PBE predicts that Li2PtOsO6 (R-3) has an electronic DOS in a window of about ±0.2 eV centered on the Fermi energy of 0.427 states/eV per atom.
r2SCAN predicts that rhombohedral Sb2 Se2 Sn1 Te2 (R-3m, rhombohedral) ((0001) in-plane biaxial strain of -0.8%) has an electronic DOS in a window of about ±0.2 eV centered on the Fermi energy of 0.269 states/eV per atom, a strain energy Es of 0.738 meV/atom and an average in-plane normal stress (+ tensile, − compressive) of -0.525 GPa.
AM05 gives orthorhombic intermetallic PdAl (Pnma, orthorhombic) an electronic DOS in a window of about ±0.2 eV centered on the Fermi energy of 0.267 states/eV per atom.
LDA (VWN) gives WCrP2I2 (P-6m2) (on the lattice of WMoP2I2) (remark: doubtful) an electronic DOS in a window of about ±0.2 eV centered on the Fermi energy of 0.699 states/eV per atom.
TPSS gives fcc Ru an electronic DOS in a window of about ±0.2 eV centered on the Fermi energy of 1.071 states/eV per atom and an average band velocity magnitude at EF of 6.848 10⁵ m/s.
WC gives rhombohedral chromium selenide Cr2Se3 (R-3, rhombohedral) an electronic DOS in a window of about ±0.2 eV centered on the Fermi energy of 0.100 states/eV per atom and a maximum local spin moment of 2.545 μ_B. Experiment gives Cr2Se3 (R-3) an ordered moment of 2.6 μB (for Cr, 6.5 K, quoted from the magnetic structure study of Adachi et al.).
rev-vdW-DF2 gives trigonal zirconium titanium niobium nitride ZrTiNbN3 (P3m1, trigonal) (sheared by +5.4% between the [11-20] and [0001] axes) an electronic DOS in a window of about ±0.2 eV centered on the Fermi energy of 0.398 states/eV per atom.
PBE gives a free-standing 2D crystal of hafnium tantalum selenide HfTaSe4 (-1.5% in-plane biaxial strain) an electronic DOS in a window of about ±0.2 eV centered on the Fermi energy of 0.360 states/eV per atom, a strain energy Es of 4.906 meV/atom and an average in-plane stress (tensile positive) of -1.452 N/m.
rev-vdW-DF2 gives hexagonal tungsten titanium selenide WTiSe4 (P-6m2, hexagonal) an electronic DOS in a window of about ±0.2 eV centered on the Fermi energy of 0.262 states/eV per atom.
PBE gives trigonal zirconium niobium carbide Zr2Nb4C3 (P-3m1, trigonal) an electronic DOS in a window of about ±0.2 eV centered on the Fermi energy of 0.620 states/eV per atom.
RPBE gives Pd6Ge2Si (P-6) an electronic DOS in a window of about ±0.2 eV centered on the Fermi energy of 0.214 states/eV per atom.
r2SCAN predicts that trigonal C1 N2 Nb3 Ta3 (P3m1, trigonal) has an electronic DOS in a window of about ±0.2 eV centered on the Fermi energy of 0.359 states/eV per atom.